{"formula": "rhombohedral Fr2CdZn3F12", "sg": "No. 166", "xc": "r2SCAN", "m(Cd) [μB]": 0.07, "m(Zn) [μB]": 0.21}
{"formula": "trigonal Rb3Ag2CrBr9", "sg": "No. 164", "xc": "r²SCAN+U+rVV10", "m(Ag) [μB]": 0.14, "m(Cr) [μB]": 3.03}
{"formula": "Ti4Mn2Zn3C3", "sg": "C2/c", "xc": "r2SCAN", "m(Mn) [μB]": 2.74}
{"formula": "triclinic CuFe2Ti3(PO4)6", "sg": "No. 1", "xc": "r²SCAN+U", "m(Cu) [μB]": -0.76}
{"formula": "Rb4AgPu3S8", "sg": "R-3m", "xc": "r²SCAN+rVV10", "m(Ag) [μB]": -0.04, "m(Pu) [μB]": 4.31}
{"formula": "cubic Cu3Sn4O12", "sg": "No. 204", "xc": "r2SCAN", "m(Cu) [μB]": 0.24}
{"formula": "rhombohedral GdBrF2", "sg": "No. 166", "xc": "r²SCAN+rVV10", "m(Gd) [μB]": 6.88}
{"formula": "Rb2HgNpBr6", "sg": "R3", "xc": "r²SCAN+U", "m(Np) [μB]": 3.00}
{"formula": "tetragonal MnFeAs", "sg": "P4/nmm", "xc": "r2SCAN", "m(Fe) [μB]": 2.78, "observed": "ordered moment = 0.2 μB (Cu2Sb type, for Fe, M(I) site, mainly Fe)"}
{"formula": "monoclinic EuAsO2I", "sg": "No. 11", "xc": "r2SCAN", "m(Eu) [μB]": 6.73}
{"formula": "rhombohedral Ba3CdIrO6", "sg": "No. 167", "xc": "r2SCAN", "m(Ir) [μB]": 0.46}
{"formula": "monoclinic NaPu(PO4)2", "sg": "No. 12", "xc": "r²SCAN+U", "m(Pu) [μB]": 2.84}
{"formula": "orthorhombic RaLaEuZnO5", "sg": "No. 69", "xc": "r2SCAN", "m(Eu) [μB]": 6.00}
{"formula": "Rb2UPuSe6", "sg": "Fm-3m", "xc": "r²SCAN+rVV10", "m(U) [μB]": 0.35, "m(Pu) [μB]": 4.22, "m(Se) [μB]": -0.11}
{"formula": "rhombohedral AcV3(BO3)4", "sg": "No. 146", "xc": "r²SCAN+U", "m(V) [μB]": 1.52}
{"formula": "Cs2NaCu2Cl6", "sg": "C2/m", "xc": "r²SCAN+rVV10", "m(Cu) [μB]": 0.33}
{"formula": "Cr2NiRh6", "sg": "C2/m", "xc": "r2SCAN", "m(Cr) [μB]": 2.69, "m(Ni) [μB]": -0.81}
{"formula": "cubic Ra2AmSnO6", "sg": "No. 225", "xc": "r2SCAN", "m(Am) [μB]": 4.58, "m(O) [μB]": -0.03}
{"formula": "cubic LiSr2RhO6", "sg": "No. 225", "xc": "r2SCAN", "m(Rh) [μB]": 1.22, "m(O) [μB]": 0.37}
{"formula": "Cs2KYbF6", "sg": "Fm-3m", "xc": "r2SCAN", "m(Yb) [μB]": 0.96}
{"formula": "monoclinic TlAgPuCl5", "sg": "No. 15", "xc": "r²SCAN+rVV10", "m(Pu) [μB]": 4.70}
{"formula": "monoclinic C6H16Cl4CoN2", "sg": "No. 15", "xc": "r²SCAN+rVV10", "m(Co) [μB]": 2.49}
{"formula": "Cs2RbPuCl6", "sg": "P21/c", "xc": "r²SCAN+rVV10", "m(Pu) [μB]": 4.70}
{"formula": "monoclinic Ni5Ir", "sg": "No. 8", "xc": "r2SCAN", "m(Ir) [μB]": 0.60}
{"formula": "tetragonal FeRh4Zn2In", "sg": "No. 123", "xc": "r2SCAN", "m(Fe) [μB]": 3.46, "m(Rh) [μB]": 0.34}
{"formula": "C15 LuFe2", "xc": "r2SCAN", "m(Lu) [μB]": -0.47, "m(Fe) [μB]": 2.51, "observed": "ordered moment = 1.67 μB (for Fe, polarized neutron scattering)"}
{"formula": "SrNi3Ti4O12", "sg": "Im-3", "xc": "r²SCAN+U", "m(Ni) [μB]": 1.67, "m(O) [μB]": 0.04}
{"formula": "CoNi4Rh4", "sg": "I4/mmm", "xc": "r2SCAN", "m(Co) [μB]": 2.23, "m(Ni) [μB]": 0.92, "m(Rh) [μB]": 0.85}
{"formula": "CaTiF5", "sg": "P21/c", "xc": "r²SCAN+U", "m(Ti) [μB]": 0.70}
{"formula": "V3Mn4Ga", "sg": "Pmmm", "xc": "r2SCAN", "m(Ga) [μB]": -0.10}
{"formula": "monoclinic K3NaU2Te6", "sg": "No. 12", "xc": "r²SCAN+rVV10", "m(U) [μB]": 2.24}
{"formula": "monoclinic Tl3Pu2TiS6", "sg": "No. 12", "xc": "r2SCAN", "m(Pu) [μB]": 4.74, "m(Ti) [μB]": 0.79}